Calculated properties

hexagonal YCuSi (space group No. 194) | GGA-PBEsol | lattice parameter a: 4.085 angstrom | cell length c: 7.481 angstrom | mass density: 5.546 g/cc | average distance from each atom to its closest neighbor: 2.576 angstrom; vs observed: a = 4.147, c = 7.448 Å (diffraction)
α-plumbous oxide (space group No. 129) | r²SCAN+rVV10 | lattice parameter a: 3.978 angstrom | cell length c: 5.011 angstrom | mass density: 9.346 g/cc | average distance from each atom to its closest neighbor: 2.315 angstrom | shortest Pb–neighbor distance in the first coordination shell: 2.315 angstrom | longest Pb–neighbour distance in the first coordination sphere: 2.315 angstrom; vs observed: a = 3.98, c = 5.023 Å (α-PbO litharge, tetragonal), density = 9.3 g/cm³ (litharge (tetragonal))
RhSn (space group P213), at 4.5 GPa | r²SCAN | lattice parameter a: 5.116 angstrom | mass density: 10.99 g/cc | average distance from each atom to its closest neighbor: 2.683 angstrom | shortest Sn–neighbor distance in the first coordination shell: 2.683 angstrom | longest Sn–neighbour distance in the first coordination sphere: 3.172 angstrom | (V − V0)/V0: -2.543 %; vs observed: RhSn (P213) at ambient pressure: a = 5.13 Å (powder XRD)
Y3Co7Pt2 (space group R-3m) | r²SCAN | lattice parameter a: 5.059 angstrom | cell length c: 25.24 angstrom | mass density: 9.522 g/cc | average distance from each atom to its closest neighbor: 2.584 angstrom
monoclinic YVOSe2 (space group No. 12), spins ferromagnetic | GGA-PBEsol | lattice parameter a: 11.44 angstrom | b: 3.655 angstrom | cell length c: 8.252 angstrom | mass density: 6.048 g/cc | average distance from each atom to its closest neighbor: 2.304 angstrom | conventional unit cell angle β: 93.02 °
tetragonal Pb2SnZnTe4 (space group No. 123), at 4 GPa | r²SCAN | lattice parameter a: 4.379 angstrom | cell length c: 12.27 angstrom | mass density: 7.827 g/cc | average distance from each atom to its closest neighbor: 2.980 angstrom | shortest Pb–neighbor distance in the first coordination shell: 3.010 angstrom | longest Pb–neighbour distance in the first coordination sphere: 3.126 angstrom
anticotunnite dilithium oxide | HSE | lattice parameter a: 5.046 angstrom | b: 3.085 angstrom | cell length c: 5.815 angstrom | mass density: 2.193 g/cc | average distance from each atom to its closest neighbor: 1.938 angstrom | shortest O–neighbor distance in the first coordination shell: 1.938 angstrom; vs observed: Li2O (Fm-3m): density = 2.01 g/cm³ (288 to 293 K)
GaAl3As2P2 (space group Pm), -1.5% uniaxial strain along [010] | r²SCAN | lattice parameter a: 5.598 angstrom | b: 3.882 angstrom | cell length c: 7.885 angstrom | mass density: 3.513 g/cc | average distance from each atom to its closest neighbor: 2.384 angstrom | shortest Al–neighbor distance in the first coordination shell: 2.365 angstrom
Ga2TeS (space group P4/mmm), at 4 GPa | r²SCAN | lattice parameter a: 3.874 angstrom | cell length c: 5.487 angstrom | mass density: 6.031 g/cc | average distance from each atom to its closest neighbor: 2.740 angstrom | shortest S–neighbor distance in the first coordination shell: 2.740 angstrom | longest S–neighbour distance in the first coordination sphere: 2.744 angstrom
tetragonal ordered GaAs0.875Sb0.125 (space group No. 121) | r²SCAN | lattice parameter a: 5.730 angstrom | cell length c: 22.89 angstrom | mass density: 5.319 g/cc | average distance from each atom to its closest neighbor: 2.468 angstrom
tetragonal carbon dioxide (space group No. 136), at 4 GPa | r²SCAN+rVV10 | lattice parameter a: 3.883 angstrom | cell length c: 4.433 angstrom | mass density: 2.187 g/cc | average distance from each atom to its closest neighbor: 1.158 angstrom | shortest C–neighbor distance in the first coordination shell: 1.158 angstrom | longest C–neighbour distance in the first coordination sphere: 1.158 angstrom; vs observed: CO2 (solid, Pa-3) at ambient pressure: density = 1.565 g/cm³ (193 K)
tetragonal Ti3MoAl2 (space group No. 123), at 4 GPa | r²SCAN | lattice parameter a: 3.198 angstrom | cell length c: 9.169 angstrom | mass density: 5.196 g/cc | average distance from each atom to its closest neighbor: 2.715 angstrom | shortest Mo–neighbor distance in the first coordination shell: 2.679 angstrom | longest Mo–neighbour distance in the first coordination sphere: 3.198 angstrom
trigonal MnRh3Ga2 (space group No. 164), spins parallel | GGA-PBEsol | lattice parameter a: 4.229 angstrom | cell length c: 5.189 angstrom | mass density: 10.40 g/cc | average distance from each atom to its closest neighbor: 2.566 angstrom
Li2MoTe4 (space group I-42m), at 3 GPa | r²SCAN+rVV10 | lattice parameter a: 6.140 angstrom | cell length c: 10.44 angstrom | mass density: 5.236 g/cc | average distance from each atom to its closest neighbor: 2.568 angstrom | shortest Mo–neighbor distance in the first coordination shell: 2.532 angstrom | longest Mo–neighbour distance in the first coordination sphere: 2.532 angstrom
Ga6Al2P5Sb3 (space group R3m) | r²SCAN | lattice parameter a: 4.042 angstrom | cell length c: 79.58 angstrom | mass density: 4.391 g/cc | average distance from each atom to its closest neighbor: 2.414 angstrom | shortest P–neighbor distance in the first coordination shell: 2.349 angstrom | longest P–neighbour distance in the first coordination sphere: 2.444 angstrom
V6WSi (space group Pm-3) | r²SCAN | lattice parameter a: 4.758 angstrom | mass density: 7.978 g/cc | average distance from each atom to its closest neighbor: 2.440 angstrom
Ni3Cu2Ga (space group Cmmm), +3% uniaxial strain along [001] | r²SCAN | lattice parameter a: 3.639 angstrom | b: 10.78 angstrom | cell length c: 3.438 angstrom | mass density: 9.185 g/cc | average distance from each atom to its closest neighbor: 2.477 angstrom | shortest Ga–neighbor distance in the first coordination shell: 2.481 angstrom
tetragonal Ca2ScPt7P3 (space group No. 119) | r²SCAN | lattice parameter a: 4.040 angstrom | cell length c: 27.15 angstrom | mass density: 11.87 g/cc | average distance from each atom to its closest neighbor: 2.528 angstrom
tetragonal niobium(IV) oxide (space group No. 141) | r²SCAN | lattice parameter a: 4.013 angstrom | cell length c: 8.805 angstrom | mass density: 5.852 g/cc | average distance from each atom to its closest neighbor: 2.007 angstrom | shortest Nb–neighbor distance in the first coordination shell: 2.007 angstrom | longest Nb–neighbour distance in the first coordination sphere: 2.152 angstrom; vs observed: NbO2 (I41/a): density = 5.9 g/cm³ (X-ray)
trigonal Pt2Al3 (space group No. 164), -2.4% uniaxial strain along [0001] | r²SCAN | lattice parameter a: 4.234 angstrom | cell length c: 5.070 angstrom | mass density: 9.940 g/cc | average distance from each atom to its closest neighbor: 2.478 angstrom | shortest Al–neighbor distance in the first coordination shell: 2.452 angstrom | longest Al–neighbour distance in the first coordination sphere: 3.026 angstrom; vs observed: unstrained Pt2Al3 (Ni2Al3 type, P-3m1): a = 4.207, c = 5.173 Å (powder XRD with LaB6 standard); unstrained Pt2Al3 (phase not stated): density = 9.862 g/cm³ (phase stable below 1794 K, X-ray)
cubic CaCu3O4 (space group No. 223) | r²SCAN | lattice parameter a: 5.551 angstrom | mass density: 5.723 g/cc | average distance from each atom to its closest neighbor: 2.018 angstrom
HgNi2O4 (space group Fd-3m) | PBE+U | lattice parameter a: 8.723 angstrom
orthorhombic Co3Ga (space group No. 63), no spin | GGA-PBEsol | lattice parameter a: 6.737 angstrom | b: 7.216 angstrom | cell length c: 3.584 angstrom | mass density: 9.399 g/cc | average distance from each atom to its closest neighbor: 2.378 angstrom
monoclinic Bi2Si2O7 (space group No. 12), -0.5% biaxial strain in the (001) plane | HSE | lattice parameter a: 7.033 angstrom | b: 9.301 angstrom | cell length c: 4.743 angstrom | mass density: 6.375 g/cc | average distance from each atom to its closest neighbor: 1.749 angstrom | shortest Si–neighbor distance in the first coordination shell: 1.624 angstrom
rhombohedral ordered GaAs0.4Sb0.6 (space group No. 160), +0.75% biaxial strain in the (0001) plane | r²SCAN | lattice parameter a: 4.243 angstrom | cell length c: 51.42 angstrom | mass density: 5.366 g/cc | average distance from each atom to its closest neighbor: 2.543 angstrom | shortest Sb–neighbor distance in the first coordination shell: 2.619 angstrom | longest Sb–neighbour distance in the first coordination sphere: 2.659 angstrom
C9H7P3 (space group P-1), +1% biaxial strain in the (001) plane | HSE06+D3 | lattice parameter a: 4.282 angstrom | b: 9.492 angstrom | cell length c: 13.69 angstrom | mass density: 1.274 g/cc | average distance from each atom to its closest neighbor: 1.234 angstrom | shortest P–neighbor distance in the first coordination shell: 1.542 angstrom
tetragonal Pd2CuGa (space group No. 123), +1.6% biaxial strain in the (001) plane | r²SCAN | lattice parameter a: 4.047 angstrom | cell length c: 3.388 angstrom | mass density: 10.36 g/cc | average distance from each atom to its closest neighbor: 2.639 angstrom | shortest Pd–neighbor distance in the first coordination shell: 2.639 angstrom | longest Pd–neighbour distance in the first coordination sphere: 2.862 angstrom
tetragonal Zr5S4 (space group No. 87) | r²SCAN | lattice parameter a: 10.20 angstrom | cell length c: 3.557 angstrom | mass density: 5.243 g/cc | average distance from each atom to its closest neighbor: 2.652 angstrom | shortest S–neighbor distance in the first coordination shell: 2.644 angstrom | longest S–neighbour distance in the first coordination sphere: 2.716 angstrom
tetragonal MgScTi4Co6 (space group No. 139), at 10 GPa | GGA-PBEsol | lattice parameter a: 4.086 angstrom | cell length c: 17.80 angstrom | mass density: 6.865 g/cc | average distance from each atom to its closest neighbor: 2.468 angstrom | shortest Co–neighbor distance in the first coordination shell: 2.409 angstrom | longest Co–neighbour distance in the first coordination sphere: 2.889 angstrom
monoclinic Ag4Ge2S4TeSe (space group No. 8), +2% biaxial strain in the (001) plane | r²SCAN | lattice parameter a: 7.320 angstrom | b: 12.20 angstrom | cell length c: 6.677 angstrom | mass density: 5.077 g/cc | average distance from each atom to its closest neighbor: 2.376 angstrom | shortest Ag–neighbor distance in the first coordination shell: 2.529 angstrom
hexagonal TiFe6Ge4Si2 (space group No. 191), +1.5% uniaxial strain along [1-100] | GGA-PBEsol (remark: doubtful) | lattice parameter a: 4.929 angstrom | cell length c: 7.766 angstrom | mass density: 7.485 g/cc | average distance from each atom to its closest neighbor: 2.415 angstrom | shortest Si–neighbor distance in the first coordination shell: 2.350 angstrom | longest Si–neighbour distance in the first coordination sphere: 2.359 angstrom
rhombohedral ScIn3S6 (space group No. 148), +0.5% biaxial strain in the (10-10) plane | r²SCAN | lattice parameter a: 6.556 angstrom | cell length c: 35.51 angstrom | mass density: 4.364 g/cc | average distance from each atom to its closest neighbor: 2.565 angstrom | shortest Sc–neighbor distance in the first coordination shell: 2.568 angstrom | longest Sc–neighbour distance in the first coordination sphere: 2.622 angstrom